D023 Pd₃In, biaxially strained by -1% in the (100) plane / HSE06 hybrid DFT / mean atomic volume: 15.9 Å3/atom
GaAlAs2 (space group R3m) / HSE12s / mean atomic volume: 22.9 Å3/atom
Sc₂ZrNbGe₂ (space group P-4m2) / LAK / mean atomic volume: 20.7 Å3/atom
CuCN₂ (space group Cmcm) / r2SCAN meta-GGA / mean atomic volume: 10.2 Å3/atom [measured: volume 10.86 Å³/atom (diffraction)]
PtPbF₆ (space group R-3) / HSE06 hybrid DFT / mean atomic volume: 18.2 Å3/atom
ordered Sr₂TeBr₁.₅Cl₀.₅ (space group Cm) / r2SCAN+D3(BJ) / mean atomic volume: 34.2 Å3/atom
SrLa₂CSn (space group P4/mmm) / PET-OMAD-S (machine-learned potential) / mean atomic volume: 27.9 Å3/atom
SnCl₃ (space group C2/m), P = 6 GPa / PBEsol+D3 (remark: doubtful: the cells may differ in a second way, such as a distortion that only some of them made, so their differences needn't come from the stated change) / mean atomic volume: 22.1 Å3/atom
RbPtH₂ (space group Cmcm) / HSEsol / mean atomic volume: 20.2 Å3/atom
CaMgS₂ (space group R-3m) / DFT-LDA / mean atomic volume: 19.2 Å3/atom
TaWCu₂ (space group Pm) / HSE06 hybrid DFT / mean atomic volume: 14.4 Å3/atom
τ-MnAl (space group P4/mmm), ε_[100] = +0.5%, uniaxial / BEEF-vdW / mean atomic volume: 13.3 Å3/atom
ZrWV₂ (space group Fm-3m) / r2SCAN meta-GGA / mean atomic volume: 15.9 Å3/atom
CaRh₃SiGe (space group P-6m2) / PET-OMAD-S (machine-learned potential) / mean atomic volume: 16.3 Å3/atom
RbLiCdTe₂ (space group I-4m2) / SCAN / mean atomic volume: 32.4 Å3/atom
Ta2Ni2Ga (space group Cmmm) / DFT (PBEsol) / mean atomic volume: 13.9 Å3/atom